Calculated properties

## HfNbN₂ [P6̄m2, #187], pressure: 5 GPa
PBEsol results
ΔV/V_0: -1.550 %

## wurtzite magnesium oxide [P6₃mc, #186], pressure: 4.5 GPa
PBEsol results
remark: without LO-TO splitting
ω_max(Γ): 560 1/cm
expt.: MgO (rocksalt, Fm-3m) at ambient pressure: highest zone-centre phonon = 396.5 cm⁻¹ (single crystal, 295 K, infrared reflectance)

## PtNiGe₂ [Pmc2₁, #26], under uniaxial strain of +1% in the [001] direction
PBE results
longest Pt–neighbour distance in the first coordination sphere: 2.936 angstrom
mean strain normal to the load axis: -0.391 %

## Janus SnSSe
PBE+D3(BJ) results
atomic volume: 24.0 Å3/atom

## CrVO₃ [R3̄, #148]
PBE results
atomic volume: 9.9 Å3/atom

## Ho₂DyMn [Pnma, #62]
PBE results
ΔH_f: 0.10 eV atom⁻¹

## GeSiCSn [Cm, #8], +1.5% biaxial strain parallel to (001)
PBE results
atomic volume: 19.1 Å3/atom

## Fe₃NiP₄ [Pm, #6], under uniaxial strain of +1.5% in the [100] direction
PBEsol results
atomic volume: 11.2 Å3/atom

## InCuO [Cmme, #67]
PBE+U+D3(BJ) results
N(E) within ~0.4 eV of E_F: 0.130 states/eV per atom

## Fe₃GaB [Pm3̄m, #221]
PBEsol results
remark: doubtful
N(E) within ~0.2 eV of E_F: 0.779 states/eV per atom

## CoPt₃Ni₂Cu₆ [Pmm2, #25]
PET-OMat-S (machine-learned potential) results
remark: without LO-TO splitting
ω_max(Γ): 255 1/cm

## PtGaAl [R3̄m, #166], at the lattice parameters of AuGaAl
RPBE results
N(E) within ~0.2 eV of E_F: 0.390 states/eV per atom